Task: estimate the DFT-PBEsol result for a (10-10)-oriented surface of Ru (elemental ruthenium) (t_film = 18.8 Å).
Answer: work function 4.9 eV
Experiment gives the (10-10) surface of Ru (P63/mmc) a work function of 4.6 eV (single crystal, (10-10) face, recommended from several methods).

Task: estimate the DFT-PBEsol result for W2CrMoO12 [Pmm2] (remark: doubtful: the cell and its end members may not have kept one structure).
Answer: ΔE_mix vs. Pmma WMoO6 and Pmma WCrO6 12.73 meV/atom

Task: estimate the DFT-PBE result for the (010) surface of TiVWN3 [Amm2] (4.3 Å film).
Answer: γ_surf 2.8 J m⁻²

Task: estimate the DFT-r2SCAN result for Sn2Si2CGe3 [Pmm2].
Answer: unit cell dimension a 3.931 Å, length of lattice vector b 7.798 Å and lattice parameter c 5.557 Å

Task: estimate the DFT-PBE result for the (11-20) surface of CdZn [P-6m2] (8.7 Å film).
Answer: work function 3.9 eV

Q: What does DFT-PBE give for the (11-20) surface of BaMg2P2 [P-3m1] (13.2 Å film)?
A: The valence band maximum below the vacuum level is 4.0 eV.

Q: What does PBEsol+D3 give for the GaAlO3(11-20) surface [R3c] (t_film = 4.9 Å)?
A: The E_vac − E_CBM is 4.9 eV.

Task: estimate the PBE+D3(BJ) result for NbWSe4 [P-3m1].
Answer: density of states N(E) averaged over approximately E_F ± 0.4 eV 0.384 states/eV per atom

Task: estimate the DFT-PBEsol result for ordered GaAs0.4Sb0.6 [R3m].
Answer: unit cell dimension a 4.211 Å, lattice parameter c 51.46 Å, mass per unit volume 5.446 g/cm^3, average nearest-neighbour interatomic distance 2.545 Å and shortest nearest-neighbor distance 2.460 Å

Task: estimate the SCAN result for Sr substituting for Lu in cubic Laves phase LuAl2 [Fd-3m] (1 in 8) (remark: doubtful: it includes the strain energy of another functional's geometry).
Answer: ΔE_sub 1.3 eV

Q: What does DFT-PBEsol give for the Li3InGa(11-20) surface [R3m] (t_film = 6.9 Å)?
A: The work function is 3.9 eV.

Task: estimate the r2SCAN+D3(BJ)-ATM result for GeO2 (germanium oxide) [P1].
Answer: average electronic part of the relative permittivity 2.281 and long-wavelength refractive index n_∞ averaged over polarisation directions 1.510
When GeO2 (P42/mnm) is measured, the electronic permittivity is 4.1 (in the basal plane). When GeO2 (amorphous) is measured, the refractive index is 1.607 (at 589 nm).

Task: estimate the HSE06@PBE result for a freestanding sheet of In2SbI [P63mc] (layer count 3) (remark: doubtful).
Answer: E_vac − E_CBM 3.7 eV

Task: estimate the DFT-PBE result for the (100) surface of LaPdRuSn2 [I-4m2] (6.7 Å film).
Answer: γ_surf 1.0 J m⁻²

Q: What does DFT-PBE give for the (110) surface of SnSi3 [C2/m] (3.9 Å film, hydrogen-capped)?
A: The E_vac − E_CBM is 2.6 eV.

Task: estimate the DFT-PBEsol result for ordered Hf0.5Ti0.5 [C2/m].
Answer: mass per unit volume 9.811 g/cm^3, average nearest-neighbour interatomic distance 2.933 Å, unit cell dimension a 10.89 Å, length of lattice vector b 3.060 Å, lattice parameter c 5.211 Å and ∠(a, c) of the conventional cell 118.1 °

Q: What does revPBE give for the CdHgZnS3(11-20) surface [P3m1] (t_film = 8.2 Å)?
A: The E_vac − E_CBM is 4.3 eV.

Q: What does DFT-PBE give for a neutral Sn vacancy (next to 1 Si and 3 Sn) in SiSn [R3m] (32-atom cell, Si-rich)?
A: The E_form is 1.2 eV.

Task: estimate the PET-OMat-S (machine-learned potential) result for Te-site As (As_Te) in a sheet of Sc2Se2Te (1/7 substitution).
Answer: ΔE_sub 0.7 eV

Q: What does DFT-PBEsol give for a neutral Ti-site vacancy (V_Ti) in TiP2S6 [Fdd2] (36-atom supercell, referenced to the pure elements)?
A: The E_form is 6.4 eV.

Task: estimate the DFT-PBEsol result for open-framework Si (Si24) [Cmcm].
Answer: unit cell dimension a 3.822 Å, length of lattice vector b 10.70 Å and lattice parameter c 12.66 Å
In the lab, Si (Cmcm) shows a = 3.815, b = 10.684, c = 12.628 Å (single crystal, 100 K, single-crystal X-ray diffraction, on the paper's own axes).

Task: estimate the SevenNet-l3i5 (machine-learned potential) result for In3AlP3As [Cm].
Answer: V/N 26 A^3/atom

Q: What does r2SCAN+D3(BJ)-ATM give for O-site H (H_O) (4-fold site) in HfTiZr2O8 [Fmm2] (1/16 substitution) (remark: doubtful: differences from other cells or methods may come from unequal k-meshes, smearings or other settings)?
A: The maximum site-projected spin moment is 0.625 μ_B.

Task: estimate the DFT-PBE result for a neutral Nb-on-Zr antisite defect (Nb_Zr) in ZrNbC2 [R-3m] (supercell size: 28 atoms).
Answer: mean radial shift ⟨Δr⟩ of the defect's first neighbours (negative if inward) -0.042 Å and max. displacement of host atoms 0.042 Å